TaVSe5 (space group I4mm, #107), 8 GPa
functional: PBE+SOC
calculated VBM–CBM gap: 0.0 eV

Mg2CdSn5Se8 (space group Pm, #6), +2.4% biaxial strain parallel to (001)
functional: rev-vdW-DF2
calculated VBM–CBM gap: 0.8 eV

In2Al3P2As3 (space group R3m)
functional: r2SCAN
calculated VBM–CBM gap: 1.3 eV

ScCuS2 (space group P3m1, #156), uniaxial strain ∥ [0001]: -2.4%
functional: GW (G₀W₀@LDA)
calculated VBM–CBM gap: 1.9 eV
expt.: unstrained ScCuS2 (P3m1): band gap = 2.05 eV (powder, diffuse reflection spectroscopy)

In7AlN8 (space group P-42m, #111)
functional: PBEsol
calculated VBM–CBM gap: 0.0 eV

Li2TaNbO6 (space group R3, #146), under +1.5% shear between [1-100] and [11-20]
functional: PBEsol
calculated VBM–CBM gap: 3.4 eV

HfZrSi2O8 (space group I-4m2), +2.25% shear strain between [110] and [001]
functional: PBE
calculated VBM–CBM gap: 4.7 eV

TaNb2C3 (space group Immm, #71), +0.5% biaxial strain parallel to (001)
functional: PBE
calculated VBM–CBM gap: 0.0 eV

In2AsSb (space group P-4m2, #115)
functional: BLYP
calculated VBM–CBM gap: 0.0 eV
expt.: InAs0.50Sb0.50 (alloy, zinc blende, F-43m): band gap = 0.11 eV (film, 5 K, magneto-infrared transmission)

InGaSSe (space group R3m, #160), +1.6% (0001) biaxial strain, out-of-plane dimension fixed
functional: r²SCAN+rVV10
calculated VBM–CBM gap: 0.9 eV

Ga3AlN4 (space group Pm, #6), uniaxial strain ∥ [010]: +2.4%
functional: GW (G₀W₀@PBE)
calculated VBM–CBM gap: 3.5 eV
expt.: Al0.25Ga0.75N (alloy): optical gap = 4.2 eV (film, nanostructure, 10 K, approximate absorption edge, waveguide layer in GaN quantum dot heterostructure, photoluminescence excitation)

ZrMo2O8 (space group P-3m1, #164)
functional: PBE+D3(BJ)
calculated VBM–CBM gap: 3.1 eV

MgCdS2 (space group R-3m), -1.6% uniaxial strain along [11-20]
functional: PBE
calculated VBM–CBM gap: 1.3 eV

Ni2AsBr (space group P-6m2), at 10 GPa
functional: HSE06
calculated VBM–CBM gap: 0.0 eV

GeSe (space group P6_3/mmc, #194)
functional: r2SCAN
calculated VBM–CBM gap: 0.0 eV
expt.: GeSe (orthorhombic): band gap = 1.2 eV (approximate value)

BaSrZr2O6 (space group Amm2, #38), uniaxial strain ∥ [001]: +1.2%
functional: HSE06
calculated VBM–CBM gap: 4.8 eV

Al3GaSb2As2 (space group Cmm2, #35), +3.6% (001) biaxial strain, out-of-plane dimension fixed
functional: HSE06@PBE
calculated VBM–CBM gap: 0.9 eV

W3MoS7Se (space group P3m1, #156)
functional: HSE06@PBE
calculated VBM–CBM gap: 1.2 eV

WS2 (space group P6_3/mmc, #194), uniaxial strain ∥ [1-100]: -1.5%
functional: GW (G₀W₀@PBE)
calculated VBM–CBM gap: 1.4 eV
expt.: unstrained WS2 (2H, P63/mmc): band gap = 1.4 eV (bulk, indirect)

HgF2 (space group Fm-3m, #225)
functional: PBE
calculated VBM–CBM gap: 0.9 eV

Li8HfO6 (space group R-3, #148), +1.5% biaxial strain parallel to (0001)
functional: LDA
calculated VBM–CBM gap: 5.3 eV

Al7Ga2P3As6 (space group Cm), -4.5% uniaxial strain along [100], other dimensions held
functional: HSE06@PBE
calculated VBM–CBM gap: 1.6 eV

Ni2InBi (space group P4mm, #99), 8 GPa
functional: PBE
calculated VBM–CBM gap: 0.0 eV

4H-SiC, initial symmetry P63mc
functional: PW91
calculated VBM–CBM gap: 2.3 eV
expt.: band gap = 3.26 eV (4H, below 5 K)